* theta-alumina, -0.5% [010] uniaxial strain: rigid-ion Morse (force field) (remark: without LO-TO splitting) highest phonon wavenumber at q = 0 (without LO–TO splitting) 935 cm^-1 [experimental value: unstrained Al2O3 (corundum, R-3c): highest zone-centre phonon 751 cm⁻¹ (ceramic, Raman backscattering)]
* ordered In0.75Al0.25As in Cc: r²SCAN energy relative to the Cm ordering with 42% unlike pairs 0.004 meV atom⁻¹
* Sc6GaN7 in Immm, +1% biaxial strain in the (100) plane: GGA-PBEsol energy difference ΔE with respect to the unstrained lattice 3.077 meV atom⁻¹, ⟨σ_∥⟩ (tension positive) 4.666 GPa
* SiGe5N8 in Pm, +1.5% biaxial strain in the (010) plane: HSE06@PBE calculated E_g 3.65 eV
* ordered Hf0.5Zr0.5N in P-6m2: GGA-PBEsol mean atomic volume 11.7 Å^3/atom
* Ca2 O6 Sn1 Ta1 in P4/mmm: LDA mean atomic volume 12.6 Å^3/atom
* ordered Ge0.5Si0.5O2 in P321, P321-ordered, unlike-pair fraction 62%: MACE-MPA-0 (machine-learned potential) relative energy E_rel (reference: P63 ordering) -4.301 meV atom⁻¹
* Bi1 Na2 O6 Sb1 in R3: GGA-PBE mean atomic volume 14.4 Å^3/atom